Calculated properties

MgHg3Te4 (space group P-43m); TPSS (remark: doubtful: the gap is so narrow that the bands may be crossed or inverted); calculated Eg (direct) 0.083 eV
alpha-Si3N4, biaxially strained by +3% in the (11-20) plane; r²SCAN+D3(BJ); calculated Eg (direct) 5.240 eV; vs experiment: unstrained Si3N4 (P31c): optical gap = 5.6 eV (powder, diffuse reflectance edge)
Ba2CN2O (space group R-3m); HSE06 hybrid DFT; calculated Eg (direct) 4.174 eV
Mg2SnSiP4 (space group I-4); HSE06 hybrid DFT; calculated Eg (direct) 2.339 eV
In3Ga2N5 (space group I-4m2); HSE06 hybrid DFT; calculated Eg (direct) 1.155 eV
MgZn2PBr3 (space group Pm), on the lattice of CdZn2PBr3; DD-RSH-CAM; calculated Eg (direct) 3.854 eV
BaTiNb2O8 (space group P-3m1), -1.5% uniaxial strain along [11-20]; DD-r²SCANH; calculated Eg (direct) 5.671 eV
BaCuBiTe3 (space group P21/m); HSE06 hybrid DFT; calculated Eg (direct) 1.345 eV
InAlAsSb (space group Pmm2), -2.4% biaxial strain in the (100) plane; DFT-LDA; calculated Eg (direct) 0.340 eV
Li2SiS3 (space group Cmc2_1); GW (G0W0@HSE06); calculated Eg (direct) 5.434 eV
zinc-blende BP, +1.5% shear, axes [001] and [110]; EV93; calculated Eg (direct) 3.165 eV; vs experiment: BP (F-43m): smallest direct gap = 4.25 eV (film, photo- and electroreflectance)
SnGe (space group P3m1), biaxially strained by -0.75% in the (11-20) plane; HISS; calculated Eg (direct) 0.370 eV; E(ε) − E(0) 1.479 meV/atom; avg. in-plane stress (+ = tension) -1.260 GPa